Calculated properties

## CoNiGeSi (space group Pmc21, no. 26)
PBEsol results
theoretical Eg: 0.00 eV

## strontium chromium nitride Sr3CrN3 (space group P63/m, no. 176), under uniaxial strain of +3% in the [1-100] direction, other dimensions fixed
PBE results
mean nearest-neighbour (NN) spacing: 2.135 Å
minimum first-shell distance around Cr: 1.724 Å
longest Cr bond length in the first coordination shell: 1.729 Å

## HCdOCl (space group P63mc), -1.2% uniaxial strain along [11-20]
PBE results
elastic strain energy: 0.465 meV atom⁻¹
applied uniaxial stress (σ > 0 for tension): -0.717 GPa

## lanthanum niobium oxide La3NbO7 (space group Cmcm, no. 63), under biaxial strain of +2% in the (001) plane
PBE results
cell parameter a: 11.43 Å
b-axis lattice constant: 7.786 Å
lattice parameter c: 7.732 Å
D_calc: 6.003 g/cm³
mean nearest-neighbour (NN) spacing: 2.185 Å
minimum first-shell distance around La: 2.382 Å
measured: La3NbO7 (Cmcm): a = 11.176, b = 7.639, c = 7.761 Å (polycrystal, X-ray diffraction, on the paper's own axes)

## copper gold chloride Cu2AuCl3 (space group P-3m1, no. 164)
r2SCAN results
remark: doubtful
average DOS within approximately ±0.2 eV of the Fermi level: 0.164 states/eV per atom

## tantalum niobium sulfide TaNbS5 (space group I4mm, no. 107), under 2 GPa
PBEsol results
volume: 32.3 Å3/atom

## W (space group Im-3m, no. 229)
CHGNet 0.3.0 (machine-learned potential) results
volume: 16.2 Å3/atom
measured: volume = 15.85 Å³/atom (diffraction)

## MnN (space group P63mc)
PBEsol results
volume: 9.5 Å3/atom

## gallium aluminum arsenide Ga2AlAs3 (space group P3m1, no. 156)
r2SCAN results
aggregate shear-wave velocity VS: 3.165 km s⁻¹
ΘD (elastic): 368.3 K

## lithium manganese rhodium oxide Li2Mn3RhO8 (space group R-3m, no. 166)
PBE+U results
ΔEf: -1.93 eV/atom

## Pt3Al7 (space group Im-3m), -2% biaxial strain in the (110) plane
LDA results
volume: 16.0 Å3/atom

## Gd-Au-Sn compound Gd2AuSn4 (space group P-4m2, no. 115), -1.2% uniaxial strain parallel to [100]
PBEsol results
magnetization M: 2.00 μB per atom